- intermetallic Mn₃AuZn₂ [Cmmm]: WC magnetization M 1.62 μ_B/atom
- K₂TaNbO₆ (potassium tantalum niobium oxide) [R3m], under biaxial strain of -4.5% in the (112̄0) plane: r2SCAN a-axis lattice constant 5.523 Å, unit-cell parameter c 13.27 Å, calculated density 6.134 g cm⁻³, average nearest-neighbor distance 2.047 Å, minimum distance from K to its nearest neighbors 2.594 Å, maximum distance from K to its first-shell neighbors 2.929 Å
- rubidium hexafluoroantimonate [R3̄], under biaxial strain of +2.4% in the (101̄0) plane: AM05 volume 18.4 Å³ per atom
- Ba3ZrTi2O9 [P4mm], -3.6% biaxial strain in the (001) plane, other dimensions held: PBEsol E(ε) − E(0) 48.98 meV per atom, average in-plane stress (tensile positive) -17.29 GPa
- HfTi3Si4 [Pm]: MS2 (remark: doubtful: it includes the strain energy of another functional's geometry) formation energy -0.69 eV/atom
- maldonite (Au₂Bi): rVV10 volume 22.5 Å³ per atom [measured: volume = 20.87 Å³/atom (diffraction)]
- GaAl₇N₈ (gallium aluminum nitride) [P3m1], at the lattice parameters of InAl₇N₈: PBEsol average nearest-neighbor distance 1.924 Å, mean bond length between the Ga site and its 4 nearest neighbours 1.960 Å
- ZrTaNb₂N₄ (zirconium tantalum niobium nitride) [P6̄m2]: r2SCAN formation energy -1.46 eV/atom
- Ni₃Pb₂S₂ (nickel lead sulfide) [R3̄m], under biaxial strain of -1.5% in the (0001) plane: SCAN calculated band gap Eg 0.00 eV
- In₂GaN₃ (indium gallium nitride) [P3m1], under biaxial strain of -4.5% in the (0001) plane: PBEsol E(ε) − E(0) 53.91 meV per atom, average in-plane stress (tensile positive) -14.28 GPa
- tin(II) sulfide [Pnma], under biaxial strain of -1.6% in the (010) plane: SevenNet-0 (machine-learned potential) volume 25.1 Å³ per atom [measured: unstrained SnS (Pnma): volume = 24.54 Å³/atom (diffraction)]
- 4H-Ge [P63/mmc], +2% biaxial strain in the (0001) plane, other dimensions held: r2SCAN E(ε) − E(0) 10.88 meV per atom, average in-plane stress (tensile positive) 3.295 GPa
- In₂Sb₂Se₃Te₃ [Imm2]: PET-MAD-S 1.6 (machine-learned potential) formation energy -0.20 eV/atom
- Pb₂HfRuO₆ (lead hafnium ruthenium oxide) [C2/m]: SevenNet-l3i5 (machine-learned potential) minimum optical phonon frequency ω_min at the Γ point (imaginary modes negative) 31.29 cm-1
- AgHfS₂ (silver hafnium sulfide) [R3m]: WC DOS within ~0.2 eV of EF 0.411 states/eV per atom, mean Fermi velocity ⟨vF⟩ 4.888 10⁵ m/s
- HfO2 [P42/nmc], +2% biaxial strain in the (001) plane: CHGNet 0.3.0 (machine-learned potential) E(ε) − E(0) 14.65 meV per atom, average in-plane stress (tensile positive) 10.04 GPa
- Hg₂AsBr [R3̄m]: PBE minimum optical phonon frequency ω_min at the Γ point (imaginary modes negative) 15.52 cm-1
- intermetallic W₃Ti [Cmmm]: PBEsol calculated density 15.87 g cm⁻³, average nearest-neighbor distance 2.720 Å, a-axis lattice constant 3.153 Å, b-axis lattice constant 4.479 Å, unit-cell parameter c 8.884 Å, mean bond length between the Ti site and its 8 nearest neighbours 2.735 Å
- Li2Fe3B2 [Pbam]: PBE volume 9.4 Å³ per atom
- PtIrNi₂Si₄ (platinum iridium nickel silicide) [Pm]: revPBE DOS within ~0.2 eV of EF 0.284 states/eV per atom
- Hf6CN5 [P-3m1], +0.5% uniaxial strain along [1-100]: r2SCAN volume 11.7 Å³ per atom
- 1:2 ordered perovskite barium magnesium niobate: r2SCAN a-axis lattice constant 5.782 Å, unit-cell parameter c 7.096 Å, calculated density 6.192 g cm⁻³, average nearest-neighbor distance 2.165 Å, minimum distance from Nb to its nearest neighbors 1.925 Å, maximum distance from Nb to its first-shell neighbors 2.098 Å [measured: a = 5.776, c = 7.089 Å (perovskite, ceramic), density = 6.211 g/cm³ (hexagonal perovskite, ceramic, X-ray density)]
- ScZn2Se3F [P-6m2]: HSE06 calculated lowest direct bandgap 2.261 eV
- manganese arsenide [F4̄3m]: PBEsol calculated density 5.163 g cm⁻³, average nearest-neighbor distance 2.385 Å, a-axis lattice constant 5.507 Å, smallest separation between any manganese atom and another atom 2.385 Å [measured: MnAs (P63/mmc): density = 6.17 g/cm³ (powder, 293 K)]
- Mg₃Zn₅Te₈ (magnesium zinc telluride) [Pmm2], Pmm2-type order, 54% pairs of dissimilar atoms: r2SCAN calculated lowest direct bandgap 2.006 eV
- ZnSnAsSb [R3m], +2% [11̄00] uniaxial strain: PBE (remark: doubtful) DOS within ~0.2 eV of EF 0.046 states/eV per atom
- zinc diselenide [P3̄m1]: LDA (VWN) (remark: doubtful: it includes the strain energy of another functional's geometry) energy relative to the pyrite phase 190.2 meV per atom
- intermetallic PtZn [P6₃/mmc]: revPBE+SOC (remark: doubtful) mean Fermi velocity ⟨vF⟩ 4.980 10⁵ m/s
- ScGa₂AlO₆ (scandium gallium aluminum oxide) [R3]: PBE (remark: doubtful) mh* (harmonic average over directions) 2.224 m_e
- PbGe₅Si₁₀ [P1]: PBEsol (remark: doubtful: the gap is so narrow that the bands may be inverted) CBM effective mass 0.33 m_e
- zirconium germanate [Cmmm]: PBE formation energy -2.39 eV/atom
- zirconium titanate [P2/c], under biaxial strain of +1% in the (010) plane: r2SCAN volume 13.0 Å³ per atom